With DFT (PBEsol), we obtain for ordered Cs2Te0.5Se0.5 [P4/mmm, tetragonal] a volume of 52 Å3/atom.
Calculations on H4NiO2Br2 [C2/m, monoclinic] with HISS yield a magnetic moment of 0.2 Bohr magnetons per atom.
Calculations on V3IrGeSi3 [R3, rhombohedral] with PET-OMat-S (machine-learned potential) yield a bulk elastic modulus of 178 GPa.
Calculations on Mn3Pd2 [P4/mmm] with DFT (PBEsol) (remark: not the ground state; doubtful) yield a formation energy of 0.0 eV per atom.
With MACE-MPA-0 (machine-learned potential), we obtain for Ti3Li [P4/mmm] a formation energy of 0.2 eV per atom.
With DFT (r2SCAN), we obtain for Ga5AlP3As3 [P3m1] a lowest Γ-point phonon frequency excluding acoustic modes (imaginary reported as negative) of 45.06 cm⁻¹, a Tr(κL)/3 at room temperature of 29.33 W m-1 K-1, a phonon thermal conductivity κph in the plane normal to c at room temperature of 35.50 W m-1 K-1 and a mean phonon thermal conductivity κph at room temperature, excluding phonon-isotope scattering of 29.98 W m-1 K-1.
Calculations on pyrite-type PtP2 [Pa-3] with AM05 yield a volume of 15 Å3/atom. When it is measured, the volume is 15.40 Å³/atom (diffraction).
With DFT (r2SCAN), we obtain for MgCaScIn [F-43m, cubic] an electron-phonon coupling constant λ of 0.190 and an electron mean free path (EMFP) at room temperature of 11.87 nm.
Calculations on CaCdYZn [P4mm, tetragonal] (on the lattice of CaMgYZn) with DFT (PBEsol) yield a ρ0λ within the basal plane of 15.87 10⁻¹⁶ Ω m² and a c-axis resistivity–mean free path product of 17.02 10⁻¹⁶ Ω m².
Calculations on Ru2CuAl [P4mm] with PET-MAD-S 1.6 (machine-learned potential) yield a c44 of 166.7 GPa, a νH of 0.277, a longitudinal wave velocity of the polycrystalline aggregate of 5.982 km/s, a transverse wave speed cT in a polycrystalline solid of 3.324 km/s and a ΘD (elastic) of 468.2 K.
Calculations on ilmenite TiNiO3 with r2SCAN+rVV10 (remark: not the ground state) yield a volume of 10 Å3/atom. When it is measured, the volume is 10.08 Å³/atom (diffraction).
With DFT (PBEsol), we obtain for MgPb2SnSeS3 [Pm, monoclinic] a GH of 30.65 GPa, a Young's modulus (Voigt–Reuss–Hill average) of 78.57 GPa, a max. Γ phonon freq. (computed cell) of 232.0 cm⁻¹, a ΔE_mix vs. P2/m MgPb2SnS4 and P2/m MgPb2SnSe4 of 3.068 meV atom⁻¹, a νH of 0.282 and a longitudinal wave velocity of the polycrystalline aggregate of 3.976 km/s.
Calculations on Ti3C2Ge MAX phase with HISS+SOC yield a theoretical band-gap energy of 0.0 eV. As measured, it has a band gap of 0 eV (MAX phase, a metal, no gap).
With DFT (PBEsol), we obtain for Ba4MgSe5 [R-3m] a directionally averaged hole effective mass (harmonic mean) of 0.513 m₀, a GH of 20.11 GPa, a Young's modulus (Voigt–Reuss–Hill average) of 52.24 GPa, a c11 of 62.96 GPa and a c12 of 32.68 GPa.
With PET-MAD-S 1.6+D3(BJ) (machine-learned potential), we obtain for Zn2CdTe3 [Cmc21] a formation energy of -0.6 eV per atom.
With PBE0, we obtain for BeZnS2 [P-4m2] (+3% biaxial strain in the (001) plane) a theoretical band-gap energy of 4.8 eV.
Calculations on BeHgS2 [R3m, rhombohedral] with DFT (PBEsol) yield a theoretical minimum direct band gap of 0.827 eV.
Calculations on L12 PtPd3 with DFT (PBEsol) yield a lowest Γ-point phonon frequency excluding acoustic modes (imaginary reported as negative) of 139.2 cm⁻¹.
Calculations on SrIn2PbCl6 [R3] with DFT (PBEsol) yield a bulk elastic modulus of 18 GPa.
Calculations on In2SnS [I-42d, tetragonal] (+2.25% uniaxial strain along [110]) with DFT (r2SCAN) yield a strain-induced change in total energy of 2.525 meV atom⁻¹ and an axial stress under uniaxial loading (tensile positive) of 1.149 GPa.
With HISS, we obtain for ScLaPt2Al2 [P-3m1, trigonal] (remark: without LO-TO splitting) a highest optical phonon frequency at Γ of 330 cm⁻¹.
With DFT (PBEsol), we obtain for HfScB4 [P6/mmm, hexagonal] (1 + 1 superlattice) a phonon-limited in-plane resistivity ρab at room temperature of 6.574 μΩ·cm, an electron-phonon coupling constant λ of 0.245 and an electron mean free path (EMFP) at room temperature of 18.70 nm.
Calculations on Ir2CuAl [Fm-3m] with hybrid DFT (HSE06) yield a formation energy of -0.5 eV per atom.
With hybrid DFT (HSE06), we obtain for rutile IrO2 (remark: doubtful: it includes the strain energy of another functional's geometry) a formation energy of -0.8 eV per atom. Experimentally, it has a formation enthalpy of -241.5 kJ/mol (298 K).
With B3LYP, we obtain for MoN2 [P6_3/mmc, hexagonal] (at 5 GPa) a theoretical minimum direct band gap of 2.112 eV.
With PET-MAD-S 1.6 (machine-learned potential), we obtain for TiNbMoP3 [R3] a c44 of 167.2 GPa, a νH of 0.209, a longitudinal wave velocity of the polycrystalline aggregate of 7.287 km/s, a transverse wave speed cT in a polycrystalline solid of 4.419 km/s and a ΘD (elastic) of 588.8 K.
With DFT (PBEsol), we obtain for Nb3VC2Si2 [Pm, monoclinic] a lowest Γ-point phonon frequency excluding acoustic modes (imaginary reported as negative) of 161.6 cm⁻¹, an electron-phonon coupling constant λ of 0.492 and an electron mean free path (EMFP) at room temperature of 5.011 nm.
With DFT (r2SCAN), we obtain for Pb4ZnCuO6 [C2/m, monoclinic] (on the lattice of Ba4ZnCuO6) (remark: without LO-TO splitting) a highest optical phonon frequency at Γ of 663 cm⁻¹.
Calculations on V2HfWS8 [Pmm2, orthorhombic] with DFT (PBEsol) yield a density of states within about 0.4 eV of the Fermi energy of 0.469 states/eV per atom, a spin polarisation near the Fermi level of 17.93 % and a largest atomic spin magnetic moment of 1.094 μB.
With rVV10, we obtain for AgYAl4 [Immm] (on the lattice of MgYAl4) a density of states within about 0.2 eV of the Fermi energy of 0.437 states/eV per atom.
With hybrid DFT (HSE06), we obtain for Mo3P [Pm-3n, cubic] a volume of 14 Å3/atom. Measurements on Mo3P (I-42m) find a volume of 14.46 Å³/atom (173 K, diffraction).
With hybrid DFT (HSE06), we obtain for HfZrMoZn [P4mm] a density of states within about 0.2 eV of the Fermi energy of 0.724 states/eV per atom and an avg. Fermi velocity vF of 4.451 10⁵ m/s.